Calculated properties

trigonal lithium niobate, -2% uniaxial strain along [1-100] | r²SCAN+D3(BJ) | calculated smallest direct gap 4.002 eV; vs experimental value: unstrained LiNbO3 (R3c): smallest direct gap = 3.9 eV (single crystal, 298 K, direct transition)
SrMgSe2 [R-3m], -1.5% biaxial strain in the (0001) plane | PBE | calculated smallest direct gap 2.346 eV
Cs5RbCl6 [P-3m1] | HSE06@PBE | calculated smallest direct gap 6.331 eV
GeSc2Se2Te2 [Imm2], at 3 GPa | PW91 (remark: doubtful: the gap is so narrow that the bands may be crossed or inverted) | calculated smallest direct gap 0.427 eV
In2GaAl2P5 [Cm] | HSE06@PBE | calculated smallest direct gap 2.479 eV
cubic vacancy-ordered double perovskite rubidium hexaiodostannate, +1.2% biaxial strain in the (001) plane | HSE06 | calculated smallest direct gap 0.912 eV
Sn2SSe3 [P3m1], at 3 GPa | HSE06 | calculated smallest direct gap 1.520 eV
SnSi3O8 [C2/m] | GLLB-SC | calculated smallest direct gap 5.977 eV
WZ indium phosphide | PBEsol | calculated smallest direct gap 0.656 eV; vs experimental value: InP (P63mc): band gap = 1.42 eV (nanostructure, 300 K, photoluminescence)
YScInN3 [P3m1], +3% shear strain between [11-20] and [1-100] | PBE0 | calculated smallest direct gap 3.839 eV
Ge3Si3N8 [C2], -0.8% biaxial strain in the (001) plane | PBEsol | calculated smallest direct gap 3.104 eV
niobium tetrachloride [C2/m], at 0.5 GPa | LDA | calculated smallest direct gap 0.926 eV
MoSSe, 2D sheet, -1.5% biaxial strain in its plane | HSE06@PBE | calculated smallest direct gap 2.091 eV
Y2GaAlN4 [Pmm2], on the lattice of In2GaAlN4 | mBJ | calculated smallest direct gap 2.844 eV
Ca2ScTaO6 [P4/mmm] | HSEsol | calculated smallest direct gap 3.416 eV
Y2HfTiO7 [Cm] | GW (G0W0 from PBE) | calculated smallest direct gap 6.242 eV